Simulation summary

When Cs2TlBiBr6 in Fm-3m (-1.5% biaxial strain in the (001) plane) is calculated with PBE, the E(ε) − E(0) is 2.460 meV per atom and the mean biaxial stress (tension positive) is -0.590 GPa.
We ran PBEsol on tetragonal zirconium trialuminide and found that its average volume per atom is 17.1 Å3/atom. As measured, it has a volume of 17.26 Å³/atom (diffraction).
We ran PBE on orthorhombic HgMn2Te3 in Imm2 (remark: not the ground state; doubtful) and found that its DOS within ~0.2 eV of EF is 0.172 states/eV per atom and its spin polarization near the Fermi level is -20.25 %.
When YScAl2N4 in Pmm2 (-2.25% biaxial strain in the (100) plane, other dimensions held) is calculated with LAK, the conduction-band effective mass is 0.38 m_e.